Ag₁₅AuSn₈Te₁₆Se₈ in P1 by r2SCAN+rVV10 => shear modulus μ 11 GPa, Young's modulus 31 GPa
ZnZrNb₂O₈ in C2/c by r2SCAN+rVV10 => shear modulus μ 60 GPa, Young's modulus 160 GPa
ZrPt₅Ga in P4/mmm by r2SCAN => shear modulus μ 89 GPa, Young's modulus 235 GPa
La₃Te₂S in P3̄m1 by r2SCAN+rVV10 => shear modulus μ 31 GPa, Young's modulus 80 GPa
Cu₂SnSe₂S in Cmc2₁ by r2SCAN+rVV10 => shear modulus μ 26 GPa, Young's modulus 69 GPa
Fe₁₁Ga₁₃O₃₂ in P1̄ by r2SCAN+U => shear modulus μ 78 GPa, Young's modulus 207 GPa
La₂Pt₃Sn₅ in Cmc2₁ by r2SCAN => shear modulus μ 44 GPa, Young's modulus 116 GPa
Li3Cr2VO6 in C2/m by r2SCAN+U => shear modulus μ 82 GPa, Young's modulus 205 GPa
TiTa₂Nb₂ in I4/mmm by PBEsol => shear modulus μ 32 GPa, Young's modulus 91 GPa
FeIr in P6̄m2 by r2SCAN => shear modulus μ 124 GPa, Young's modulus 320 GPa
Cd(C₅H₃O₂N₂)(N₃) in P2₁/c by r2SCAN => shear modulus μ 4 GPa, Young's modulus 11 GPa
K₂MoF₅ in Pnma by r2SCAN+rVV10 => shear modulus μ 18 GPa, Young's modulus 45 GPa
Li₂Ag₂Zn in R3̄m by r2SCAN+rVV10 => shear modulus μ 25 GPa, Young's modulus 67 GPa
Magnéli phase V₅O₉ by r2SCAN+U+rVV10 => shear modulus μ 89 GPa, Young's modulus 233 GPa
lithium arsenate (Li₃AsO₄) in Pmn2₁ by r2SCAN+rVV10 => shear modulus μ 41 GPa, Young's modulus 104 GPa
InGaTe in P2₁/m by r2SCAN => shear modulus μ 17 GPa, Young's modulus 44 GPa
InCrTeO₆ in P321 by r2SCAN+U+rVV10 => shear modulus μ 88 GPa, Young's modulus 229 GPa
IrCuGa₂ in Cmme by r2SCAN => shear modulus μ 79 GPa, Young's modulus 207 GPa
Sc4MgPt5 in P4/mmm by r2SCAN => shear modulus μ 44 GPa, Young's modulus 119 GPa
zircon-type hafnium silicate by r2SCAN => shear modulus μ 114 GPa, Young's modulus 296 GPa; vs measured: Young's modulus = 297 GPa (powder, nanoindentation)
Sc₅Co₂Ir in I4/mcm by r2SCAN => shear modulus μ 24 GPa, Young's modulus 66 GPa
Y₁₁Al₂₀WO₄₈ in F222 by r2SCAN => shear modulus μ 112 GPa, Young's modulus 281 GPa
Y4C3 in I-43d by r2SCAN => shear modulus μ 28 GPa, Young's modulus 76 GPa
CoNiSb₆ in C2/m by r2SCAN => shear modulus μ 51 GPa, Young's modulus 127 GPa
Tm₂GeTe in R3̄m by r2SCAN => shear modulus μ 46 GPa, Young's modulus 113 GPa
Ni₂Te₄I in R3̄m by r2SCAN+rVV10 => shear modulus μ 21 GPa, Young's modulus 55 GPa
I-phase copper(I) tetrathiomolybdate by r2SCAN+rVV10 => shear modulus μ 22 GPa, Young's modulus 54 GPa
FeVSbO₆ in P4₂nm by r2SCAN+U => shear modulus μ 114 GPa, Young's modulus 293 GPa
Fe₂Co₅Ge in Pbam by r2SCAN => shear modulus μ 71 GPa, Young's modulus 188 GPa
Zn₂GaPN₄ in Pmn2₁ by r2SCAN => shear modulus μ 107 GPa, Young's modulus 272 GPa
Ba₂MnO₃ in C2/c by r2SCAN+U => shear modulus μ 36 GPa, Young's modulus 93 GPa
ErPd₃Zn₂ in P3̄m1 by r2SCAN => shear modulus μ 29 GPa, Young's modulus 80 GPa